DFT results

Ca2MgNSb (P4/mmm, #123) by r2SCAN0+SOC -> average volume per atom 20.5 Å3/atom
Ta2Nb2CN (P3m1, #156) by r2SCAN meta-GGA -> E_form -0.81 eV per atom
CdZn4SSe4 (R3m, #160) by HSE12s -> calculated smallest direct gap 1.982 eV, orientationally averaged effective hole mass (harmonic average) 0.437 m₀
AgAuCl4 (silver tetrachloroaurate) (C2/c, #15), +1% biaxial strain in the (001) plane by r2SCAN+D3(BJ)-ATM+SOC -> average volume per atom 24.8 Å3/atom [expt.: unstrained AgAuCl4 (C2/c): volume 24.88 Å³/atom (diffraction)]
K2CdSiSe4 (I-42m, #121) by BEEF-vdW -> orientationally averaged effective hole mass (harmonic average) 1.468 m₀, G_Hill 11.23 GPa, polycrystalline Young's modulus (Hill) 28.64 GPa, C11 35.82 GPa, C12 11.92 GPa
Li5Pt (P-62m, #189) by HSE06 hybrid DFT -> average volume per atom 15.3 Å3/atom
KZn4Sb3 (P4/mmm) by HSE06 hybrid DFT -> E_form -0.23 eV per atom
Ca2Cd3Se4Te (Cm) by HSE06 hybrid DFT -> calculated band gap 1.39 eV
CsNbTeO6 (P312, #149) by MACE-MPA-0 (machine-learned potential) -> average volume per atom 19.5 Å3/atom
CuAuZnGeTe4 (I-4, #82) by PET-MAD-S 1.6 (machine-learned potential) -> average volume per atom 28.6 Å3/atom
VFeRhPt (Pmmm, #47), +1% uniaxial strain along [001] by r2SCAN meta-GGA (remark: doubtful) -> lattice constant a 3.684 Å, cell parameter along the b axis 3.799 Å, lattice constant c 3.921 Å, D_calc 12.25 g cm⁻³, nearest-neighbor distance averaged over all atoms 2.646 Å, minimum first-shell distance around Rh 2.646 Å
LiNbO2 (P63/mmc), -2% biaxial strain in the (10-10) plane by SOGGA -> lowest Γ-point phonon frequency excluding acoustic modes (imaginary reported as negative) 81.07 1/cm, mean clamped-ion dielectric constant 8.627, static refractive index n(0) averaged over directions 2.937
solid hydrogen peroxide (HO) (P41212), +0.8% biaxial strain in the (110) plane by DFT-LDA -> average volume per atom 6.3 Å3/atom [expt.: unstrained HO (P41212): volume 8.24 Å³/atom (diffraction)]
CdN6 (C2) by PET-MAD-S 1.6 (machine-learned potential) -> E_form 0.42 eV per atom [expt.: CdN6 (Pbca): formation enthalpy 107.8 kcal/mol (298 K)]
ZnLaYAl (F-43m, #216) by rev-vdW-DF2 -> average volume per atom 25.3 Å3/atom
CaAg2SiSe2S2 (C2) by HISS -> bulk modulus 38 GPa
wurtzite beryllium telluride (P63mc, #186), +0.75% biaxial strain in the (11-20) plane by evGW0@r2SCAN -> calculated band gap 3.32 eV [expt.: unstrained BeTe (F-43m): band gap 2.8 eV (indirect)]
SrNiZnGe2 (I4mm, #107) by HSE06 hybrid DFT -> calculated band gap 0.00 eV
RbGeH2 (C2, #5) by MACE-MPA-0 (machine-learned potential) -> average volume per atom 24.1 Å3/atom
LuAlBr6 (C2) by rVV10 (remark: doubtful) -> orientationally averaged effective hole mass (harmonic average) 1.277 m₀
ThTlInF6 (P-6, #174) by DFT (PBEsol) -> orientationally averaged effective hole mass (harmonic average) 1.366 m₀, Γ-point frequency of the computational cell's topmost phonon branch 437.3 1/cm
Ca3SeC3 (P-6m2, #187), -0.75% uniaxial strain along [0001] by B3LYP -> calculated smallest direct gap 3.258 eV, E(ε) − E(0) 0.450 meV/atom, σ_uniaxial (tensile > 0) -0.984 GPa
Ba2Ag (P-3m1, #164) by HISS+SOC -> calculated band gap 0.00 eV
Rb2CaThO4 (P2/m) by DD-r2SCANH+SOC -> calculated band gap 5.86 eV
Sr2Ge (distrontium germanide) (Fm-3m, #225) by DFT (PBEsol) -> bulk modulus 30 GPa
Na4Be4AsP3 (I4mm, #107), at 9 GPa by r2SCAN+D4 -> total (electronic + ionic) dielectric constant 10.2
Rb3YI6 (R-3) by HSE06 hybrid DFT -> average volume per atom 52.4 Å3/atom
B2 ruthenium monoaluminide (Pm-3m, #221), -3% uniaxial strain along [111] by r2SCAN-L -> DOS near E_F (about ±0.2 eV) 0.781 states/eV per atom, mean Fermi velocity ⟨v_F⟩ 5.549 10⁵ m/s, intraband plasma frequency ω_p (isotropic average) 7.786 eV, Drude ħω_p (ab-plane component) 7.740 eV, intraband plasma frequency ω_p (E ∥ c) 7.878 eV, bulk resistivity × MFP, directional mean 5.607 10⁻¹⁶ Ω m²
In2BN2As (P3m1, #156) by MS-PBEl (remark: doubtful: it includes the strain energy of another functional's geometry) -> E_form 0.28 eV per atom
GaAl3P3Sb (Cm, #8) by HSE06 hybrid DFT -> lowest Γ-point phonon frequency excluding acoustic modes (imaginary reported as negative) 66.99 1/cm
IF (iodine(I) fluoride) (Cmcm, #63) by HSE06+D3(BJ) -> calculated band gap 1.66 eV
Sr2IrGaN (P4/mmm, #123) by SevenNet-l3i5 (machine-learned potential) -> G_Hill 28.07 GPa, polycrystalline Young's modulus (Hill) 73.61 GPa, C11 84.10 GPa, C12 20.20 GPa, C13 49.50 GPa, C33 294.5 GPa